First-principles data

[DFT (PBEsol)] Pt₃Cd₂ in P3̄m1: min. optical phonon freq. at Γ (imag. as negative) = 39.15 1/cm, ab-plane electron-phonon resistivity at 300 K = 7.282 μΩ cm, phonon-limited resistivity along the c axis at 300 K = 10.13 μΩ cm, EPC constant λ = 0.261, electron mean free path at 300 K = 12.50 nm
[r2SCAN+D3(BJ)] AgHS in Aem2, (100) in-plane biaxial strain of -1.5% (remark: doubtful: it relaxed to a cell whose proportions differ from the given one's by over 8%): V/N = 18.2 A^3/atom
[r2SCAN meta-GGA] Ga₂AlP₃ in I4̄m2, at 3 gigapascals: lattice constant a = 3.820 angstrom, c-axis length = 16.18 angstrom, density ρ = 3.647 g cm⁻³, mean NN distance = 2.337 angstrom, shortest center-to-vertex distance in the Al coordination polyhedron = 2.338 angstrom, longest center-to-vertex distance in the Al coordination polyhedron = 2.338 angstrom
[PET-MAD-S 1.6 (machine-learned potential)] CsLiSnBr₄Cl₂ in C2, (001) in-plane biaxial strain of -3%: V/N = 34.2 A^3/atom
[r2SCAN+SOC] SrCaN₂H in P1̄: mean density of states in a window of roughly ±0.4 eV centred on EF = 0.355 states/eV per atom
[SOGGA] TiCoCuAl in Pmm2: mean density of states in a window of roughly ±0.2 eV centred on EF = 0.738 states/eV per atom, average vF = 3.180 10⁵ m/s
[HSE06 hybrid DFT] trirutile MgTa₂O₆, (001) plane strained biaxially by +3%, remaining dimensions unchanged: calculated band gap = 4.24 eV [experiment: MgTa2O6 (P42/mnm): optical gap 4.28 eV (at an unstated temperature, from the absorption edge in transmission, on a single crystal)]
[OFR2] CoNiTe₄ in P2₁/c: mean density of states in a window of roughly ±0.4 eV centred on EF = 0.661 states/eV per atom
[r2SCAN meta-GGA] VGa in Cmcm, -1.5% biaxial strain in the (001) plane: longest center-to-vertex distance in the V coordination polyhedron = 2.890 angstrom, εzz (z normal to the (001) plane) = 1.504 %
[r2SCAN meta-GGA] CsYSnCl₆ in P312, (0001) plane strained biaxially by -2.25%, remaining dimensions unchanged: calculated lowest direct band-gap energy E_dir = 4.328 eV
[DFT (PBEsol)] ScIn2N3 in P-3m1: min. optical phonon freq. at Γ (imag. as negative) = 107.2 1/cm
[DFT (PBEsol)] BaSrHgSb₂ in Cmc2₁: ΔHf = -0.88 eV/atom
[DD-RSH-CAM] Cs₂KAg₃C₆ in C2/m: calculated band gap = 4.85 eV
[DFT-LDA] ordered Mg₀.₅Cd₀.₅As₂ in F222: calculated band gap = 0.85 eV
[MS0] WC-type MoN, shear strain of +1.2% between the [112̄0] and [0001] directions: mean density of states in a window of roughly ±0.2 eV centred on EF = 0.526 states/eV per atom, average vF = 6.567 10⁵ m/s, elastic strain energy = 0.567 meV per atom, tangential stress = 1.415 GPa
[HSE06 hybrid DFT] ordered Sn₀.₃₇₅Ge₀.₂₅Si₀.₃₇₅ in P3m1: ΔHf = 0.19 eV/atom
[DFT (PBEsol)] Ag₄SnSb in P4/mmm (remark: without LO-TO splitting): highest Γ-point phonon frequency = 148 1/cm
[HSE06 hybrid DFT] Bi₃PS₂ in Immm: min. optical phonon freq. at Γ (imag. as negative) = -47.95 1/cm
[r2SCAN meta-GGA] CuGaS2 in Cc (remark: doubtful: two programs disagree under PBEsol): mean NN distance = 2.294 angstrom, ⟨d⟩ from the Cu site to its 2 NNs = 2.294 angstrom
[AM05] Zr₄RuCu in Cmmm, (100) in-plane biaxial strain of +1%: V/N = 18.8 A^3/atom
[SOGGA] Rb₂CaMgAs₂ in P4̄m2, fixed Rb₂CaMgSb₂ cell: calculated band gap = 0.63 eV
[LDA (VWN)] ScNiAs in F-43m, on the lattice of ScPdAs: largest single-site spin moment (m_max) = 0.000 Bohr magnetons
[EAM (force field)] Cu₃Ti in Fm3̄m: min. optical phonon freq. at Γ (imag. as negative) = 172.5 1/cm
[MACE-MPA-0 (machine-learned potential)] Mg3AuGa3Ge2 in P-62m: shear modulus (VRH average) = 17.42 GPa, E_Hill = 47.49 GPa, elastic tensor component C11 = 80.01 GPa, elastic tensor component C12 = 49.54 GPa, elastic tensor component C13 = 43.76 GPa, elastic tensor component C33 = 87.31 GPa